DFT results

[DD-r²SCANH with spin-orbit coupling] K2TlScF6 (F-43m, cubic): theoretical E_gap = 8.80 eV
[HSE06] FeCr3S6 (R3, rhombohedral): theoretical E_gap = 1.42 eV
[HSE06] NaLi3Te2 (Pmn21): theoretical E_gap = 3.32 eV
[HSE06] Li2SiSe3 (Cmc21): theoretical E_gap = 3.28 eV
[r²SCAN] BaCoO2 (Cmce, orthorhombic): theoretical E_gap = 1.33 eV
[r²SCAN] FeSi-type ReSi: theoretical E_gap = 0.00 eV [experimental value: band gap 0 eV (FeSi type, a metal, no gap)]
[r²SCAN] Sc3Pd4Ge4 (Immm, orthorhombic): theoretical E_gap = 0.00 eV
[r²SCAN+rVV10] K2Pt3O8 (R-3m), no spin: theoretical E_gap = 0.00 eV
[r²SCAN] MgAl3SiAs5 (C2221, orthorhombic): theoretical E_gap = 1.72 eV
[HSE06] Zr2Se3S (P-3m1, trigonal): theoretical E_gap = 1.06 eV
[GGA-PBE] Rb2PdAs2 (Cmcm): theoretical E_gap = 0.73 eV
[r²SCAN+D4] C3H2N2Cl12 (P1): theoretical E_gap = 3.32 eV
[HSE06] KOsO4Cl (F-43m, cubic): theoretical E_gap = 2.93 eV
[HSE06] CsTl2Bi3Te6 (P-3m1, trigonal): theoretical E_gap = 0.86 eV
[HSE06] Rb3Na2Gd5O10 (P-1, triclinic): theoretical E_gap = 4.92 eV
[HSE06] NaLi2GaP2 (Pmc21, orthorhombic): theoretical E_gap = 1.45 eV
[HSE06] RhSeCl (P3m1): theoretical E_gap = 2.07 eV [experimental value: RhSeCl (P63mc): band gap 1.4 eV (powder, 295 K, transmission EELS onset)]
[HSE06] LaSbSiO6 (P-31c, trigonal): theoretical E_gap = 5.85 eV
[HSE06] hexagonal CsMgCl3 (P63/mmc): theoretical E_gap = 6.66 eV [experimental value: band gap 8.5 eV]
[HSE06] K4PbO3 (P21, monoclinic): theoretical E_gap = 3.45 eV
[r²SCAN+rVV10] NaIn5Se4S4 (F-43m, cubic): theoretical E_gap = 0.73 eV
[HSE06] Cs3TeCl (P63/mmc, hexagonal): theoretical E_gap = 2.96 eV
[HSE06] Cs2CaSbI (P4/nmm): theoretical E_gap = 2.44 eV
[HSE06] P3H5F10 (P1): theoretical E_gap = 8.66 eV
[HSE06] LaSI (R-3m, rhombohedral): theoretical E_gap = 3.45 eV
[HSE06] Be2PN3 (Cmc21, orthorhombic): theoretical E_gap = 6.33 eV
[DD-RSH-CAM with spin-orbit coupling] Tl2HgCl4 (P4/mmm, tetragonal): theoretical E_gap = 3.59 eV
[vdW-DF-cx] Lu3H3Te2Se (P3m1): theoretical E_gap = 1.65 eV
[HSE06] K2GeI6 (P4/mnc, tetragonal): theoretical E_gap = 0.84 eV
[r²SCAN+rVV10] CaHg2Cl6 (Pnnm, orthorhombic): theoretical E_gap = 2.19 eV
[GW (G₀W₀@r²SCAN)] orthorhombic MgSiN2, start: r²SCAN: theoretical E_gap = 6.28 eV [experimental value: band gap 5.6 eV (wurtzite-type superstructure, orthorhombic, powder, X-ray absorption and emission spectroscopy)]
[r²SCAN] CmTiTa3C5 (R3m, rhombohedral): theoretical E_gap = 0.00 eV